Computed values

NbH (I4/mmm, tetragonal), (001) biaxial strain, ε = +1.5% by r²SCAN (remark: without LO-TO splitting) → highest Γ-point phonon frequency 1794 cm^-1
rutile-type CaBr₂ by GGA-PBEsol (remark: without LO-TO splitting) → highest Γ-point phonon frequency 206 cm^-1
Mg₂CdZnO₄ (Pm, monoclinic) by GGA-PBE (remark: without LO-TO splitting) → highest Γ-point phonon frequency 567 cm^-1
AlInAsSb (Pmm2) by GGA-PBEsol (remark: without LO-TO splitting) → highest Γ-point phonon frequency 323 cm^-1
Tl₃ClBr₂ (P-6m2, hexagonal), (0001) biaxial strain, ε = -1.2% by PET-MAD-S 1.6 (machine-learned potential) (remark: without LO-TO splitting) → highest Γ-point phonon frequency 144 cm^-1
Cu₃In₃Sn₂ (P4mm, tetragonal) by PET-OMAD-S (machine-learned potential) (remark: without LO-TO splitting) → highest Γ-point phonon frequency 131 cm^-1
Li₂CdSiS₄ (I-4, tetragonal), -3% [001] uniaxial strain by GGA-PBE (remark: without LO-TO splitting) → highest Γ-point phonon frequency 494 cm^-1
hexagonal-diamond Ge, (10-10) biaxial strain, ε = -1.6% by MACE-MPA-0+D3(BJ) (machine-learned potential) (remark: without LO-TO splitting) → highest Γ-point phonon frequency 296 cm^-1; vs measured: unstrained Ge (4-layer polytype, P63/mmc): highest zone-centre phonon = 299 cm⁻¹ (powder, Raman)
SnGeSi6 (R3m), at 1 GPa by GGA-PBE (remark: without LO-TO splitting) → highest Γ-point phonon frequency 470 cm^-1
CaGa2P2 (P63/mmc), +2.4% biaxial strain in the (0001) plane by GGA-PBE (remark: without LO-TO splitting) → highest Γ-point phonon frequency 300 cm^-1
BCT-ZnO, external pressure of 1.5 GPa by GGA-PBEsol (remark: without LO-TO splitting) → highest Γ-point phonon frequency 579 cm^-1; vs measured: ZnO (P63mc) at ambient pressure: highest zone-centre phonon = 551.7 cm⁻¹ (single crystal, 10 K, inelastic neutron scattering)
HfZr2Ti2N5 (R-3m) by SevenNet-l3i5 (machine-learned potential) (remark: without LO-TO splitting) → highest Γ-point phonon frequency 553 cm^-1
BiSbS₃, 2D form by WC (remark: without LO-TO splitting) → highest Γ-point phonon frequency 280 cm^-1
AlB2-type TiB2 (P6/mmm) by GGA-PBEsol (remark: without LO-TO splitting) → highest Γ-point phonon frequency 902 cm^-1
Al4PAsSb2 (P3m1) by GGA-PBEsol (remark: without LO-TO splitting) → highest Γ-point phonon frequency 420 cm^-1
MgAlCH (P4/mmm, tetragonal) by GGA-PBEsol (remark: without LO-TO splitting) → highest Γ-point phonon frequency 899 cm^-1
SiGe (P-6m2) by GFN1-xTB (tight binding) (remark: without LO-TO splitting) → highest Γ-point phonon frequency 380 cm^-1; vs measured: Si0.5Ge0.5 (diamond-type random alloy, Fd-3m): highest zone-centre phonon = 490 cm⁻¹ (film, 300 K, Raman scattering)
TiMoN₂ (Pmm2, orthorhombic) by GGA-PBEsol (remark: without LO-TO splitting) → highest Γ-point phonon frequency 628 cm^-1
AgBiO₂ (R-3m, rhombohedral) by SevenNet-0 (machine-learned potential) (remark: without LO-TO splitting) → highest Γ-point phonon frequency 464 cm^-1
RuNi3Si4 (R3) by PET-OMat-S (machine-learned potential) (remark: without LO-TO splitting) → highest Γ-point phonon frequency 407 cm^-1
Pb₂ScTaO₆ (P4/mmm, tetragonal), fixed Ba₂ScTaO₆ cell by SevenNet-0 (machine-learned potential) (remark: without LO-TO splitting) → highest Γ-point phonon frequency 690 cm^-1; vs measured: unstrained Pb2ScTaO6 (Fm-3m): highest zone-centre phonon = 830 cm⁻¹ (Raman scattering)
In3GaAl2Sb6 (P-4m2), +2% biaxial strain in the (001) plane, other dimensions held by MACE-MPA-0 (machine-learned potential) (remark: without LO-TO splitting) → highest Γ-point phonon frequency 268 cm^-1
Na₆GeS (P-6m2, hexagonal) by PET-OMat-S (machine-learned potential) (remark: without LO-TO splitting) → highest Γ-point phonon frequency 195 cm^-1
ScTaO₄ (P-1, triclinic), +1% [100] uniaxial strain by GGA-PBEsol (remark: without LO-TO splitting) → highest Γ-point phonon frequency 788 cm^-1